| Crystal | Space group | Case | lab value | Method | Remark | Calculated VBM–CBM gap [eV] |
|---|---|---|---|---|---|---|
| AlB2P2As | I-4m2 | +1.5% biaxial strain in the (100) plane | - | HSE06 | - | 1.25 |
| ScIn₂N₃ | P3m1 | - | - | HSE06 | - | 1.62 |
| LiCd₂GaTe₄ | I-42m | at 6 GPa | - | HSE06 | - | 2.39 |
| ZrSi2CGe2 | Imm2 | +3% biaxial strain in the (100) plane | - | HSE06 | - | 0.00 |
| rock-salt calcium telluride | - | - | optical gap 4.1 eV | HSE06 | - | 2.34 |
| Cu2GeS3 | Imm2 | +2.4% uniaxial strain along [001], other dimensions held | unstrained Cu2GeS3 (Cc): band gap 1.65 eV (powder, 295 K, quantum-efficiency edge) | HSE06 | doubtful | 0.71 |
| Ba₂SnF₈ | C2/m | - | - | PBEsol | - | 4.52 |
| YSeI | Pmmn | -1% biaxial strain in the (001) plane | - | HSE06+D3 | - | 3.10 |
| YHfCu₄ | P4/mmm | - | - | r2SCAN+SOC | - | 0.00 |
| IrCu₂Al₃ | Cmmm | - | - | vdW-DF3-opt2 | - | 0.00 |
| La2PtTe | R-3m | - | - | HISS | - | 0.00 |
| Ba₄N₂HI | R-3m | +2.25% uniaxial strain along [0001], other dimensions held | - | r2SCANh | - | 2.03 |